{"compound": "tetragonal Au2Cu", "space_group": "I4/mmm", "method": "DFT (LDA)", "remark": "doubtful: it includes the strain energy of another functional's geometry", "E_f [eV atom⁻¹]": -0.02}
{"compound": "monoclinic Ag2CdSnSe4", "space_group": "Pm", "method": "HISS", "computed HOMO-LUMO gap [eV]": 0.194}
{"compound": "rhombohedral SrLa2ZrO6", "space_group": "R3", "system": "N-for-O substitution (next to 1 Zr), doped with 16.7% nitrogen", "method": "r2SCAN+D3(BJ)-ATM", "total spin magnetic moment of the cell [μB]": 1, "largest local spin magnetic moment μ_spin [μB]": 0.725}
{"compound": "In2GaBP4", "space_group": "Pm", "system": "neutral P vacancy (site 4 of 4), 32-atom cell", "method": "MS1", "remark": "doubtful: the moment doesn't fit the electron count, so bands are partly filled on this k-mesh", "total spin magnetic moment of the cell [μB]": 0.666, "largest local spin magnetic moment μ_spin [μB]": 0.078}
{"compound": "(110)-oriented orthorhombic Fe3Co2Pt4Ni surface", "space_group": "Pmm2", "system": "8.6 Å thick film", "method": "HSE12s", "computed VBM–CBM gap [eV]": 0.00}
{"compound": "rhombohedral SrPdBi2O6", "space_group": "R3", "system": "Lu-for-Sr substitution, substitution level 1/4", "method": "AM05", "computed largest gap near E_F [eV]": 0.569, "computed HOMO-LUMO gap [eV]": 0.000}
{"compound": "TiV3O6", "space_group": "R3", "method": "DFT-PBEsol", "remark": "doubtful", "E_f [eV atom⁻¹]": -2.55}
{"compound": "triclinic Sr3Ca15Bi2Te16", "space_group": "P1", "system": "close dopant pair", "method": "DFT-HSE06", "remark": "doubtful: it includes the strain energy of another functional's geometry", "pairwise interaction energy ΔE_int (positive = repulsive) [eV]": -1.398}
{"compound": "hexagonal Si3C", "space_group": "P-6m2", "system": "N-for-C substitution, substitution level 1/8", "method": "BEEF-vdW", "remark": "doubtful", "density of states N(E) averaged over approximately E_F ± 0.4 eV [states/eV per atom]": 0.162}
{"compound": "(10-10)-oriented hexagonal Zr2Ta3Ir surface", "space_group": "P63/mmc", "system": "4.8 Å thick film", "method": "DFT-r2SCAN", "surface energy γ [J m-2]": 2.51}
{"compound": "(010)-oriented orthorhombic CaH2F4 surface", "space_group": "Fddd", "system": "10.1 Å thick film", "method": "DFT (LDA)", "remark": "doubtful: it includes the strain energy of another functional's geometry", "surface energy γ [J m-2]": 0.66}
{"compound": "cubic ReO3", "space_group": "Pm-3m", "system": "As substituting for O, 1 in 24", "method": "HSEsol", "density of states N(E) averaged over approximately E_F ± 0.4 eV [states/eV per atom]": 0.209}
{"compound": "monoclinic Ni3Sb2As2", "space_group": "P21/c", "system": "Ag-for-Ni substitution (8-fold site), substitution level 1/12", "method": "DFT-r2SCAN", "density of states N(E) averaged over approximately E_F ± 0.4 eV [states/eV per atom]": 0.490}
{"compound": "Sn6AsTe3S2", "space_group": "C2/m", "system": "(010) surface, 19.1 Å film", "method": "DFT-PBEsol", "work function [eV]": 4.53}
{"compound": "Ca2RuH6", "space_group": "Fm-3m", "system": "Li substituting for Ca, 1 in 8", "method": "DFT-r2SCAN", "unit-cell parameter a [angstrom]": 7.172, "average distance from the dopant site to its 12 nearest neighbors [angstrom]": 2.562, "relative change in mean atomic volume [%]": -0.543}
{"compound": "tetragonal ordered Hf0.5Ti0.5Al", "space_group": "P4/mmm", "system": "Na-for-Hf substitution, substitution level 1/8", "method": "DFT-HSE06", "energy of substitution [eV]": 2.29}
{"compound": "alpha-V2O5", "system": "Li-for-vanadium substitution, substitution level 1/8", "method": "DFT-HSE06", "computed largest gap near E_F [eV]": 3.639, "computed HOMO-LUMO gap [eV]": 3.639, "total spin magnetic moment of the cell [μB]": 2, "largest local spin magnetic moment μ_spin [μB]": 0.690, "experiment": "undoped V2O5 (layered bulk V2O5, Pmmn): optical gap = 2.35 eV (optical measurement from earlier literature)"}
{"compound": "orthorhombic Mo3WRu10Cu2", "space_group": "Imm2", "method": "DFT-r2SCAN", "mass per unit volume [g/cm3]": 12.13, "mean NN distance [angstrom]": 2.651, "unit-cell parameter a [angstrom]": 5.460, "unit-cell parameter b [angstrom]": 8.628, "c-axis lattice parameter [angstrom]": 9.350, "mean interatomic distance between tungsten and its 12 nearest neighbouring atoms [angstrom]": 2.700}
{"compound": "tetragonal MoNi14Ga", "space_group": "P4/mmm", "system": "neutral vacancy on the Ni sublattice (site 1 of 5), supercell of 32 atoms", "method": "GAM", "density of states N(E) averaged over approximately E_F ± 0.4 eV [states/eV per atom]": 1.226, "spin polarization near E_F [%]": -55.68, "total spin magnetic moment of the cell [μB]": 10.49, "largest local spin magnetic moment μ_spin [μB]": 0.848}
{"compound": "cubic Mn23C6", "space_group": "Fm-3m", "method": "DFT-r2SCAN", "remark": "doubtful: it includes the strain energy of another functional's geometry", "E_f [eV atom⁻¹]": 0.10}
{"compound": "tetragonal Ti2MoCu", "space_group": "P4/mmm", "method": "EAM (force field)", "remark": "doubtful: it relaxed to a cell whose proportions differ from the given one's by over 8%; without LO-TO splitting", "highest phonon wavenumber at q = 0 (without LO–TO splitting) [1/cm]": 250}
{"compound": "tetragonal SrRhCoSi2", "space_group": "I-4m2", "method": "DFT-PBEsol", "bulk modulus B [GPa]": 99}
{"compound": "(110)-oriented monoclinic SrAg3Ga2 surface", "space_group": "C2/m", "system": "4.1 Å thick film", "method": "DFT-PBEsol", "work function [eV]": 3.73}
{"compound": "monoclinic Au2Cu3InSn6", "space_group": "Cm", "system": "neutral Au antisite on the Cu site (next to 1 Cu, 1 In and 6 Sn), supercell of 36 atoms", "method": "DFT-PBEsol", "density of states N(E) averaged over approximately E_F ± 0.4 eV [states/eV per atom]": 0.347}
{"compound": "trigonal Hf3NbC2Si2", "space_group": "P3m1", "method": "PET-OMat-S (machine-learned potential)", "C44 [GPa]": 132.2, "Hill-averaged Poisson ratio": 0.252, "polycrystalline longitudinal sound velocity [km/s]": 5.619, "S-wave velocity of the polycrystalline material [km/s]": 3.237, "θ_D from elastic constants [K]": 432.0}
{"compound": "TbRu3B2", "space_group": "P6/mmm", "method": "DFT-PBEsol", "unit-cell parameter a [angstrom]": 5.446, "c-axis lattice parameter [angstrom]": 2.983, "experiment": "a = 5.485 Å (hexagonal CeCo3B2 type)"}
{"compound": "AgIn5", "system": "(010) film, about 13 Å thick, with Ga for the outermost In", "method": "DFT (LDA)", "remark": "doubtful", "density of states N(E) averaged over approximately E_F ± 0.2 eV [states/eV per atom]": 0.436}
{"compound": "Y2ScN3", "space_group": "P-3m1", "system": "(11-20) surface, 10.0 Å film", "method": "DFT-PBEsol", "surface energy γ [J m-2]": 2.29}
{"compound": "monoclinic Mg2Ir3Zn6", "space_group": "C2/m", "method": "optB86b-vdW", "density of states N(E) averaged over approximately E_F ± 0.4 eV [states/eV per atom]": 0.397}
{"compound": "triclinic Ag2W2O7", "space_group": "P-1", "method": "DD-PBE0+SOC", "computed largest gap near E_F [eV]": 3.135, "computed HOMO-LUMO gap [eV]": 3.135}
{"compound": "(100)-oriented monoclinic Pd8AgZn2 surface", "space_group": "C2/m", "system": "13.1 Å thick film", "method": "DFT (LDA)", "work function [eV]": 4.83}
{"compound": "In3Te", "space_group": "P4/mmm", "method": "HSE03", "average Fermi velocity [10⁵ m/s]": 9.814}